Simulation summary

Experimentally, Au (fcc, Fm-3m) has a work function of 5.47 eV (single crystal, (001) face).
Task: estimate the PW91 result for a (001)-oriented surface of Au (gold) in Im-3m, no. 229 (5.0 Å film).
Answer: workfunction 4.95 eV

Q: What does DFT (PBE) give for InAlS3 in R32, no. 155?
A: The E_form is -0.74 eV/atom.

In the lab, Cd2SnO4 (Pbam) shows a volume of 12.51 Å³/atom (diffraction).
Q: What does CHGNet 0.3.0+D3(BJ) (machine-learned potential) give for orthorhombic dicadmium stannate?
A: The average volume per atom is 13.0 Å^3/atom.

Q: What does MACE-MPA-0 (machine-learned potential) give for RbTl3Ga4Se4Te4 in C222?
A: The average volume per atom is 31.4 Å^3/atom.

Task: estimate the DFT (PBEsol) result for Li4RhH4 in I4/m.
Answer: N(E) within ~0.4 eV of EF 0.141 states/eV per atom

Task: estimate the DFT (PBE) result for La2CCl in R-3m, no. 166.
Answer: N(E) within ~0.2 eV of EF 0.382 states/eV per atom and mean Fermi velocity ⟨vF⟩ 5.035 10⁵ m/s

Q: What does HSE06@PBE give for a sheet of BiSbTe3 in R3m, no. 160 (3 layers) (remark: doubtful)?
A: The EA is 4.27 eV.

Q: What does HSE06@PBE give for the (100) Ag2InAlSe4 surface in I-4, no. 82 (9.0 Å film)?
A: The calculated Eg^dir is 1.644 eV.

Task: estimate the DFT (r2SCAN) result for the (010) HfZrTiN3 surface in Imm2, no. 44 (6.7 Å film).
Answer: N(E) within ~0.2 eV of EF 0.358 states/eV per atom

Task: estimate the rev-vdW-DF2 result for Nb4S3Se2Te3 in Pm, no. 6.
Answer: N(E) within ~0.4 eV of EF 0.723 states/eV per atom

Q: What does DFT (PBEsol) give for the (10-10) BaTl2 surface in P63/mmc, no. 194 (4.5 Å film)?
A: The N(E) within ~0.2 eV of EF is 1.325 states/eV per atom.

Task: estimate the HSE06@PBE result for a sheet of SnGeSb4Te8 in Cm, no. 8 (1 layer).
Answer: calculated Eg^dir 0.633 eV

Task: estimate the DFT (LDA) result for a substitutional As impurity at the Sn site (AsSn) in ordered Sn0.125Ge0.875 in Cm, no. 8 (1 in 4).
Answer: substitution energy E_sub 0.14 eV

Task: estimate the optB88-vdW result for a substitutional Cd impurity at the B site (CdB) in cristobalite-type boron orthophosphate (1 in 5).
Answer: total spin moment ms of the cell 1 μB and maximum local spin moment 0.094 μB

Task: estimate the DFT (PBEsol) result for a neutral vacant Pt site (VPt) in Pt3Ga7 in Im-3m, no. 229 (40-atom cell).
Answer: mean outward NN displacement Δr around the defect -0.105 Å and max. displacement of host atoms 0.146 Å

Q: What does DFT (LDA) give for the (0001) Pt2Ni surface in P-3m1, no. 164 (12.9 Å film)?
A: The N(E) within ~0.2 eV of EF is 1.676 states/eV per atom, the spin polarisation in the vicinity of the Fermi level is -51.43 % and the maximum local spin moment is 0.861 μB.

Q: What does PET-OMat-S (machine-learned potential) give for a neutral vacant Mg site (VMg) in a sheet of Mg2SnBr6 (27-atom cell, from the pure elements)?
A: The formation energy E_f is 4.32 eV.

Task: estimate the DFT (PBE) result for neutral Si on the Sn site (SiSn) (next to 4 Sn) in ordered Sn0.75Si0.25 in P-4m2, no. 115 (32-atom cell, Sn-rich) (remark: doubtful).
Answer: formation energy E_f -0.18 eV

Task: estimate the DFT (r2SCAN) result for Sc2InN3 in Immm, no. 71.
Answer: calculated Eg^dir 2.082 eV

Q: What does DFT (PBEsol) give for the (110) HfCu surface in Pm-3m, no. 221 (6.8 Å film)?
A: The N(E) within ~0.2 eV of EF is 1.369 states/eV per atom.

Q: What does rev-vdW-DF2 give for the (001) LiAgF4 surface in P21/c, no. 14 (4.0 Å film) (remark: doubtful: it includes the strain energy of another functional's geometry)?
A: The E_surf is 0.34 J m⁻².

Q: What does PET-OMat-S+D3(BJ) (machine-learned potential) give for the (110) B2 rubidium bromide surface (11.5 Å film)?
A: The E_surf is 0.26 J m⁻².

Q: What does DFT (PBEsol) give for a neutral H interstitial in Ti5MoIr6 in Pm (24-atom cell)?
A: The max. displacement of host atoms is 0.080 Å.

Experimentally, LiAlO2 (P41212) has a = 5.159, c = 6.27 Å (gamma, tetragonal, 345 K, powder neutron diffraction).
Task: estimate the DFT (PBE) result for γ-lithium aluminium oxide.
Answer: a 5.220 Å and c-axis lattice parameter 6.298 Å